r²SCAN+rVV10 gives Mg$_{3}$Tm (space group Pm$\bar{3}$m, no. 221) an average volume per atom of 26 Å3/atom.
DFT-PBE gives Sn4S5Se3 (space group Cm) (-1.5% biaxial strain in the (001) plane) an average volume per atom of 26 Å3/atom.
PET-OMat-S (machine-learned potential) gives MnCoP (space group Pnma, no. 62) an average volume per atom of 11 Å3/atom. In the lab, it shows a volume of 11.64 Å³/atom (diffraction).
DFT (LDA) predicts that orthorhombic Pb₄SSeTe₂ (space group Pmm2, #25) has an average volume per atom of 29 Å3/atom.